Calculated properties

EAM (force field) run on TiCu (P-6m2) (remark: doubtful: it relaxed to a cell whose proportions differ from the given one's by over 8%) finished: Hill shear modulus = 33.44 GPa, Young's modulus (Voigt–Reuss–Hill average) = 89.95 GPa, C11 = 137.1 GPa, C12 = 93.71 GPa, C13 = 55.80 GPa, C33 = 184.6 GPa; vs lab value: TiCu (amorphous): Young's modulus = 98.6 GPa (metallic glass)
rev-vdW-DF2 run on CuSbH4 (Cmmm) finished: cell parameter a = 6.285 Å, b = 7.041 Å, unit-cell parameter c = 2.911 Å, density = 4.881 g/cm³, average nearest-neighbor distance = 1.756 Å
MACE-MPA-0+D3(BJ) (machine-learned potential) run on BiSbS3, 2D sheet (remark: without LO-TO splitting) finished: highest optical phonon frequency at Γ = 315 cm⁻¹
PBEsol run on orthorhombic lanthanum orthoborate, at 1.5 GPa finished: longest B bond length in the first coordination shell = 1.377 Å, ΔV/V0 = -1.348 %
rev-vdW-DF2 run on Pb7GeO8 (No. 8), -1% biaxial strain in the (001) plane finished: cell parameter a = 5.045 Å, b = 4.882 Å, unit-cell parameter c = 23.87 Å, density = 9.327 g/cm³, average nearest-neighbor distance = 2.192 Å, minimum first-shell coordination distance d_min of Ge = 1.897 Å
PBEsol+D3(BJ) run on Al2TeSe, sheet (remark: doubtful) finished: electron affinity (EA) = 3.72 eV
PBE+D3(BJ) run on Al2B4N5P (No. 156) finished: cell volume per atom = 10.3 Å³ per atom
PET-OMAD-S (machine-learned potential) run on ordered Hf0.5Zr0.5O2 (No. 7), at 1.5 GPa finished: cell volume per atom = 11.3 Å³ per atom
LDA run on AlN (aluminium nitride) (No. 216) finished: cell volume per atom = 10.3 Å³ per atom; vs lab value: AlN (P63mc): volume = 10.43 Å³/atom (diffraction)
r2SCAN+D4 run on ordered Mg0.2Zn0.8O (No. 119), -2.25% uniaxial strain along [001] finished: theoretical energy gap = 1.57 eV; vs lab value: Mg0.2Zn0.8O (alloy, wurtzite, P63mc): optical gap = 3.75 eV (film, 300 K, nominal composition, Mg fraction 0.1725 by EDX, Tauc plot of absorption)
PBEsol run on cubic barium metatitanate, +3% biaxial strain in the (110) plane finished: energy relative to the unstrained structure = 24.53 meV/atom, average of the two in-plane principal stresses (tension taken as positive) = 10.06 GPa
LDA run on MoTaS3Se (No. 156), +0.5% biaxial strain in the (0001) plane finished: theoretical energy gap = 0.00 eV
PBEsol run on TiSi2O6 (C222), -1.5% biaxial strain in the (001) plane finished: min. optical phonon freq. at Γ (imag. as negative) = -74.77 cm⁻¹, one-third of the trace of the high-frequency dielectric tensor = 2.771, directionally averaged long-wavelength refractive index = 1.665
PW91 run on CaZrTe3 (P63/mmc) (remark: doubtful: it includes the strain energy of another functional's geometry) finished: ΔHf = -0.87 eV atom⁻¹
B3PW91 run on MoSeTe (No. 186), +0.5% biaxial strain in the (0001) plane finished: theoretical minimum direct energy gap = 2.203 eV
PBEsol run on Ni2CoFe (No. 25) finished: cell parameter a = 3.474 Å, b = 3.503 Å, unit-cell parameter c = 10.42 Å, density = 9.118 g/cm³, average nearest-neighbor distance = 2.447 Å, minimum first-shell coordination distance d_min of Co = 2.434 Å